We ran HSE06@PBE on the (0001) rh-In₂O₃ surface (9.7 Å thick) and found that its E_vac − E_CBM is 4.83 eV. As measured, In2O3 (Ia-3) has an electron affinity of 4.45 eV.

We ran PBEsol on the (112̄0) InGaNAs surface (P3m1) (3.7 Å thick) and found that its E_vac − E_CBM is 3.60 eV.

We ran PBEsol0 on a two-dimensional crystal of CdCl2-type CoCl₂ (4 monolayers) and found that its E_vac − E_CBM is 3.84 eV.

When the (0 0 1) rock-salt LiBr surface (Fm3̄m) (8.3 Å thick) is calculated with PBE, the E_vac − E_CBM is 1.79 eV.

When the (112̄0) Cd₂HgSeTe₂ surface (P3m1) (9.0 Å thick) is calculated with HSEsol, the E_vac − E_CBM is 4.04 eV.

When the (1 0 0) In₂GaP₃ surface (I4̄m2) (8.1 Å thick) is calculated with HSE06@PBE, the E_vac − E_CBM is 3.75 eV.

We ran HSE06+D3(BJ) on an As substitutional on Se (site 3 of 3) in a sheet of In₂Ga₂Se₃Te (doped with 8.33% arsenic) (remark: doubtful) and found that its E_vac − E_CBM is 5.36 eV.

When a two-dimensional crystal of BN (P6̄m2) (1L nanosheet) is calculated with HSE06, the E_vac − E_CBM is 0.96 eV. As measured, BN (cubic, F-43m) has an electron affinity of -0.3 eV.

When a sheet of alpha-SnSe (Pnma) (1 layer) is calculated with HSE06@PBE, the E_vac − E_CBM is 3.14 eV. When SnSe (orthorhombic (GeS-type, Pnma)) is measured, the electron affinity is 4.03 eV ((100) face, photoemission plus optical absorption).

When the (112̄0) Mg₂SSe surface (R3̄m) (5.6 Å thick) is calculated with RPBE, the E_vac − E_CBM is 4.10 eV.

When a two-dimensional crystal of GaS is calculated with PBE, the E_vac − E_CBM is 3.67 eV.

When the (001) surface of ZnBi (Pbca) (8.3 Å film) is calculated with LDA, the E_vac − E_CBM is 4.20 eV.